DFT results

| Compound | Space group | Case | Method | Remark | Result | measured |
|---|---|---|---|---|---|---|
| cubic Bi4Pd5La4 | P-43m | - | r2SCAN meta-GGA | - | net magnetic moment μ 0.00 Bohr magnetons per atom | - |
| cubic TaHf3C4 | Pm-3m | - | DFT (PBE) | - | net magnetic moment μ 0.00 Bohr magnetons per atom | - |
| orthorhombic VNbCrO6 | Pna2_1 | - | PBEsol+DMFT at 600 K | - | relative spectral weight of the magnetic ions at the poorer edge of that gap 72 % | - |
| cubic PtRbF3 | Pm-3m | - | r2SCAN meta-GGA | - | net magnetic moment μ 0.00 Bohr magnetons per atom | - |
| perovskite strontium hafnium sulfide | Pnma | - | r2SCAN meta-GGA | - | theoretical electronic band gap 1.82 eV | - |
| cubic AuMoTi2 | Fm-3m | - | r2SCAN meta-GGA | - | net magnetic moment μ 0.00 Bohr magnetons per atom | - |
| BaGdScO4 | Cmcm | - | r2SCAN meta-GGA | - | net magnetic moment μ 0.00 Bohr magnetons per atom | - |
| Rh3PtAl4 | I4/mmm | - | r2SCAN meta-GGA | - | formation enthalpy -1.11 eV per atom | - |
| AuBr | Cmcm | gap: HSE06, wavelength: 589, thickness: 500 | r2SCAN+D4 with independent particles and HSE06's gap, where absorption reaches 1 per μm | by direct transitions alone, 0.65 eV above the indirect gap | photon energy at which the absorption coefficient reaches 1 μm⁻¹ 3.33 eV | - |
| tetragonal MoCrO4 | I4_1md | - | r2SCAN+U | - | decomposition energy ΔEd (compound minus competing phases) -22 meV atom⁻¹ | - |
| orthorhombic PdSr2N2 | Cmc2_1 | - | HSEsol | - | formation enthalpy -0.41 eV per atom | - |
| Tl4Pb3P4S15 | P1 | - | r2SCAN meta-GGA | - | net magnetic moment μ 0.00 Bohr magnetons per atom | - |
| hexagonal Fe3Sb2 | P-6m2 | - | r2SCAN meta-GGA | - | volume per atom 16.9 Å3/atom | - |
| SrSn | Cmcm | - | r2SCAN meta-GGA | - | net magnetic moment μ 0.00 Bohr magnetons per atom | - |
| hexagonal ytterbium(II) chloride (YbCl2) | P6_3mc | - | r2SCAN+rVV10 | - | calculated density 5.03 g/cm3; decomposition energy ΔEd (compound minus competing phases) 35 meV atom⁻¹; energy of cohesion 4.28 eV per atom | YbCl2 (Pbca): density = 5.27 g/cm³ |
| tetragonal strontium sulfate (SrSO4) | I4_1/a | - | DFT (PBE) | - | volume per atom 13.3 Å3/atom | SrSO4 (Pnma): volume = 12.83 Å³/atom (diffraction) |
| CH4O2Se | P-1 | - | PBE+D3 | - | calculated density 2.46 g/cm3 | - |
| FeNbBr6 | C2 | - | PBE+U | - | theoretical minimum vertical gap between the valence and conduction bands 0.17 eV | - |
| SrPdSi3 | I4mm | - | r2SCAN meta-GGA | - | formation enthalpy -0.53 eV per atom | - |
| rhombohedral GaMnCrC | R3m | - | r2SCAN meta-GGA | - | largest local moment 2.63 Bohr magnetons; volume magnetization μ0M 1.20 T; absolute value of the spin polarization at EF 6 %; FM stabilisation energy against the most favourable competing order 29 meV per magnetic atom | - |
| cubic Rh4U3Ge4 | I-43m | - | r2SCAN meta-GGA | - | net magnetic moment μ 0.92 Bohr magnetons per atom | - |
| akimotoite (MgSiO3) | R-3 | - | GW (G₀W₀@r2SCAN) | - | theoretical electronic band gap 9.70 eV | MgSiO3 (enstatite, Pbca): band gap = 8.8 eV (300 K, normal-incidence specular reflectance) |
| quadruple perovskite Mn7BiO12 | Cm | - | r2SCAN+U | - | largest local moment 3.47 Bohr magnetons; volume magnetization μ0M 1.55 T; absolute value of the spin polarization at EF 100 %; FM stabilisation energy against the most favourable competing order 19 meV per magnetic atom | - |
| NbNBr | Pmmn | - | r2SCAN meta-GGA | - | volume per atom 20.3 Å3/atom | - |
| orthorhombic UScS3 | Cmcm | - | r2SCAN+rVV10 | - | calculated density 6.02 g/cm3; decomposition energy ΔEd (compound minus competing phases) -37 meV atom⁻¹; energy of cohesion 5.98 eV per atom | - |
| rhombohedral NpSr2CsO6 | R3m | - | r2SCAN meta-GGA | - | net magnetic moment μ 0.00 Bohr magnetons per atom | - |
| orthorhombic CdNaF3 | Pna2_1 | - | r2SCAN meta-GGA | - | theoretical electronic band gap 4.18 eV | - |
| Ac2MgO4 | Cmce | - | HSE06 hybrid DFT | - | net magnetic moment μ 0.00 Bohr magnetons per atom | - |
| rhombohedral Cu2La2I | R-3m | - | DFT (PBE) | - | calculated density 6.29 g/cm3; energy of cohesion 3.96 eV per atom; density of states at the Fermi energy 0.77 per eV per atom | - |
| Cs2PoO3 | P321 | - | r2SCAN meta-GGA | - | volume per atom 27.0 Å3/atom | - |
| tetragonal ordered Ta0.5Nb0.5Co2In | P4/mmm | - | r2SCAN meta-GGA | - | volume per atom 14.9 Å3/atom | - |
| Ho3Hg | P63/mmc | - | r2SCAN meta-GGA | 4f moments left out; the magnetic order is undecided | net magnetic moment μ 0.24 Bohr magnetons per atom | - |